Simulation summary

Measurements on ZnSiP2 (I-42d) find a formation enthalpy of -0.321 eV/atom. According to PBE0, chalcopyrite ZnSiP2 [I-42d] has an energy of formation of -0.40 eV per atom. Experiment gives NaBH4 (Fm-3m) a formation enthalpy of -188.6 kJ/mol (298 K). At the SCAN level, NaBH4 [P42/nmc] shows an energy of formation of -0.40 eV per atom. When PSi (Cmc21) is measured, the formation enthalpy is -62 kJ/mol (298 K, relative to white phosphorus). At the r²SCAN-L level, o-PSi shows an energy of formation of -0.16 eV per atom. According to optB86b-vdW, cubic CaF$_3$Rb has an energy of formation of -3.62 eV per atom. According to optB86b-vdW, ZrSnS$_3$ (zirconium tin sulfide) [Pnma, no. 62] has an energy of formation of -1.21 eV per atom. Measurements on K2Se (Fm-3m) find a formation enthalpy of -373 kJ/mol (CaF2 structure (C1), 298 K). At the r²SCAN+rVV10 level, antifluorite K$_2$Se [Fm-3m, no. 225] shows an energy of formation of -1.29 eV per atom. According to r²SCAN+rVV10, YSAG (Al$_3$O$_{12}$Sc$_2$Y$_3$) has an energy of formation of -3.76 eV per atom. According to LDA, Sr2AlNbO6 [Fm-3m] has an energy of formation of -3.40 eV per atom. According to vdW-DF3-opt2, Sn$_4$As$_3$ (tin arsenide) [R-3m, no. 166] has an energy of formation of -0.10 eV per atom. According to PBE+U, perovskite F$_3$MnNa has an energy of formation of -3.00 eV per atom. At the BEEF-vdW, with its ensemble's spread level, OsGe$_2$ (osmium germanide) [C2/m, no. 12] shows an energy of formation of -0.02 eV per atom. According to HSE06, omeiite (As$_2$Os) [Pnnm, no. 58] has an energy of formation of -0.37 eV per atom. According to r²SCAN+D4, Cd$_2$O$_4$Si [Fddd, no. 70] has an energy of formation of -2.12 eV per atom. At the optB88-vdW level, CeRhAs (cerium rhodium arsenide) [Pnma, no. 62] shows an energy of formation of -1.14 eV per atom. At the r²SCANh level, Nb4AlC3 [P63/mmc] shows an energy of formation of -0.69 eV per atom. At the PBEsol level, Hf$_3$Si$_2$ (hafnium silicide) [P4/mbm, no. 127] shows an energy of formation of -0.87 eV per atom. According to LDA, CaMgSi (calcium magnesium silicide) [Pnma, no. 62] has an energy of formation of -0.50 eV per atom. Experimentally, ZrCl2 (phase not stated) has a formation enthalpy of -120 kcal/mol (single crystal, 298.15 K). According to PBEsol, 3R-ZrCl2 [R3m] has an energy of formation of -1.81 eV per atom. At the vdW-DF3-opt2 level, D022 Ni$_3$V shows an energy of formation of -0.26 eV per atom. At the revPBE+D3 level, CsSbSe$_2$ [P2$_1$/c, no. 14] shows an energy of formation of -0.67 eV per atom. According to PBEsol, NaLuS$_2$ (sodium lutetium sulfide) [R-3m, no. 166] has an energy of formation of -1.85 eV per atom. As measured, In4Te3 (Pnnm) has a formation enthalpy of -235.5 kJ/mol (powder, 298.15 K, bomb calorimetry of the reaction with Te to InTe). According to optB88-vdW, In$_4$Te$_3$ (indium telluride) [Pnnm, no. 58] has an energy of formation of -0.30 eV per atom. At the MS2 level, skutterudite LaP$_{12}$Ru$_4$ shows an energy of formation of -0.68 eV per atom. In the lab, NbF5 (C2/m) shows a formation enthalpy of -1813.8 kJ/mol (298 K). According to B3LYP, NbF$_5$ (niobium fluoride) [C2/m, no. 12] (remark: it relaxed far from the starting structure) has an energy of formation of -3.37 eV per atom.